Simulation summary

Compound & Space group & System & Method & Remark & Result & experiment \\
\hline
ZnRb2GeSe4 & I-42m, No. 121 & Al incorporated on the Zn sublattice (Al_{Zn}), 1 of 4 replaced & HSE & - & theoretical widest gap near the Fermi level 2.340 eV; theoretical gap between filled and empty levels 0.000 eV & - \\
Sr2MgIn7 intermetallic & P-4m2, No. 115 & Sn incorporated on the In sublattice (Sn_{In}) (site 2 of 5), 1 of 28 replaced & PET-OMat-S (machine-learned potential) & - & substitution energy 0.13 eV & - \\
La4InTe3 (lanthanum indium telluride) & I4/mmm, No. 139 & (100) surface plane, t_film = 9.6 Å & r²SCAN & - & work function 3.05 eV & - \\
CrAl4 intermetallic & I4/m, No. 87 & (101) surface plane, t_film = 12.1 Å & HISS & doubtful & work function 4.15 eV & - \\
Y4AsPSe2 & P2/m, No. 10 & - & rev-vdW-DF2 & - & density of states within about 0.4 eV of the Fermi level 0.322 states/eV per atom & - \\
Ba6Au2Al & Fmmm & (100) surface, 8.5 Å film & HSE & doubtful: it includes the strain energy of another functional's geometry & surface energy 0.37 J/m2 & - \\
Ca3Hg2AsP3 & Cm & - & r²SCAN & - & density 5.595 g/cm³; mean distance to the nearest neighbour 2.665 Å; lattice constant a 15.50 Å; lattice constant b 4.289 Å; lattice constant c 6.682 Å; β of the conventional cell 112.9 ° & - \\
Mg5SeS3Te & Cm, No. 8 & - & HSE & - & theoretical band gap 2.72 eV & - \\
epsilon-indium monoselenide & - & two-dimensional crystal, N = 3 layers & PBEsol+D3 & - & theoretical smallest direct gap 0.819 eV & InSe (P-6m2): optical gap 1.9 eV (film, 2 layers, 300 K, photoluminescence) \\
Ga3In4P3As4 & Cm, No. 8 & Ti incorporated on the In sublattice (Ti_{In}) (next to 3 As and 1 P), 1 of 12 replaced & PET-OMat-S (machine-learned potential) & - & substitution energy -0.22 eV & - \\
Fe4CoGa intermetallic & P4/mmm, No. 123 & (101) surface plane, t_film = 10.8 Å & r²SCAN & - & surface energy 2.15 J/m2 & - \\
AlSeAt & C2/m, No. 12 & - & r2SCAN+D3(BJ) & - & lattice constant a 15.01 Å; lattice constant b 3.961 Å; lattice constant c 7.194 Å & - \\
yttrium orthovanadate & I4_1/amd, No. 141 & - & HSE & - & theoretical widest gap near the Fermi level 4.450 eV; theoretical gap between filled and empty levels 4.450 eV & band gap 3.8 eV \\
Ba5In2Sn & Fmmm & - & r²SCAN & - & density of states within about 0.4 eV of the Fermi level 0.954 states/eV per atom & - \\
SnGe5 (tin germanide) & Pmm2, No. 25 & P incorporated on the Ge sublattice (P_{Ge}) (site 4 of 7), 1 of 20 replaced & HSE & - & density of states within about 0.4 eV of the Fermi level 0.145 states/eV per atom & - \\
SnSiGe2 & Pmc2_1, No. 26 & neutral Si-on-Ge antisite (Si_{Ge}) (site 2 of 2), 32-atom simulation cell & HSE & - & theoretical widest gap near the Fermi level 0.375 eV; theoretical gap between filled and empty levels 0.375 eV & - \\
Nb3V2N5 & P-6m2 & neutral Nb vacancy (site 1 of 2), 40-atom cell, from the pure elements & mBEEF & doubtful: it includes the strain energy of another functional's geometry & formation energy 3.62 eV & - \\
Sr2Sc2O5 (strontium scandium oxide) & C2/m, No. 12 & - & HSE & - & lattice constant a 11.53 Å; lattice constant b 4.125 Å; lattice constant c 6.098 Å & - \\
Cs4TlCl5 (cesium thallium chloride) & I4, No. 79 & (110) surface plane, t_film = 15.1 Å & r²SCAN & - & ionization energy 5.17 eV & - \\
ScCoH3 (scandium cobalt hydride) & Cmcm, No. 63 & - & PET-OMat-S (machine-learned potential) & - & shear modulus (Hill average) 62.42 GPa; Young's modulus (Hill average) 158.3 GPa; Poisson's ratio (Hill average) 0.268; longitudinal speed of sound in a polycrystal 6.573 km/s; transverse speed of sound in a polycrystal 3.700 km/s; elastic Debye temperature 618.4 K & - \\
Ni3InAl2 & P4/mmm & (110) surface, 4.1 Å film & r2SCAN+rVV10 & doubtful: it includes the strain energy of another functional's geometry & surface energy 1.77 J/m2 & - \\
Sr3Rh2Zn & R-3c & - & r²SCAN & - & lattice constant a 8.774 Å; lattice constant c 14.93 Å & - \\
MgZn3S4 (magnesium zinc sulfide) & I-42m, No. 121 & Be incorporated on the Mg sublattice (Be_{Mg}), 1 of 4 replaced & r2SCAN0 & - & theoretical widest gap near the Fermi level 4.717 eV; theoretical gap between filled and empty levels 4.717 eV & Zn0.75Mg0.25S (alloy, P63mc): band gap 3.95 eV (film, 300 K, optical transmission) \\
SnHgS2 (tin mercury sulfide) & P-3m1, No. 164 & - & HSE & doubtful: it relaxed to a cell whose proportions differ from the given one's by over 8% & formation energy -0.31 eV/atom & - \\
ZrHf2S2Se4 & C2/m, No. 12 & - & rVV10 & - & formation energy -1.43 eV/atom & - \\
K3SiF7 & P4/mbm & neutral F vacancy (3-fold site), 44-atom cell, from the pure elements & DFT-LDA & doubtful: it includes the strain energy of another functional's geometry & formation energy 6.69 eV & - \\
Li2CaMgCl6 (lithium calcium magnesium chloride) & R3, No. 146 & Cu incorporated on the Ca sublattice (Cu_{Ca}), 1 of 4 replaced & r2SCAN+rVV10 & - & net spin moment of the cell 1 μB; largest spin moment on one atom 0.596 μB & - \\
YPtSn intermetallic & P-62m, No. 189 & (10-10) surface plane, t_film = 19.3 Å & r²SCAN & - & density of states within about 0.2 eV of the Fermi level 0.424 states/eV per atom & - \\
IrGe & Pnma & (110) surface, 9.0 Å film & GGA-PBEsol & - & theoretical band gap 0.00 eV & bulk IrGe (Pnma): band gap 0 eV (a metal, no gap) \\
LaIrPdAs2 (lanthanum iridium palladium arsenide) & P4/nmm, No. 129 & Sn incorporated on the As sublattice (Sn_{As}) (5-fold site), 1 of 16 replaced & optB88-vdW & doubtful: it includes the strain energy of another functional's geometry & substitution energy 0.63 eV & - \\
Zn3Cd4SeTe6 & R3m, No. 160 & P incorporated on the Te sublattice (P_{Te}) (site 3 of 6), 1 of 18 replaced & HSE & doubtful: it includes the strain energy of another functional's geometry & substitution energy 1.76 eV & - \\
SrTl2O2 (strontium thallium oxide) & R-3m, No. 166 & - & LDA (VWN) & - & theoretical band gap 1.54 eV & - \\